Computed values

compound, symmetry, theory, average volume per atom [Å^3/atom], observed
TeS₂, P3̄m1, HSE06+D3, 22.9, -
LaIn(BO3)2, R-3, DFT-r2SCAN, 12.1, -
Ge₂Te₃, R3̄, r2SCAN+D4, 34.3, -
Na₉RhSi₆O₁₈, R3c, r2SCAN+rVV10, 11.4, -
In₂TeSe₂, I4₁md, r2SCAN+rVV10, 33.9, -
Pt2ZrO4, I41/a, DFT-r2SCAN, 11.4, -
Sr2AgCu2V3O12, Fddd, r2SCAN+U, 12.7, -
RuOs2Al2Ge3, P-4n2, DFT-HSE06, 14.7, -
uzonite (As₄S₅), -, r2SCAN+rVV10, 25.2, volume 25.16 Å³/atom (diffraction)
MgS₂, Pnnm, DFT-r2SCAN, 19.4, -
AgSb₂As, P4mm, DFT-r2SCAN, 24.3, -
NaYVWO₆, P2₁, r2SCAN+U, 11.6, -
Ga₂SnTe₄, I422, r2SCAN+rVV10, 30.8, -
MnIr₂Se₄, P2/m, DFT-r2SCAN, 18.9, -
SrIr₂O₇, Imma, DFT-r2SCAN, 14.1, -
Ni7BeGe4, Pm, DFT-r2SCAN, 11.4, -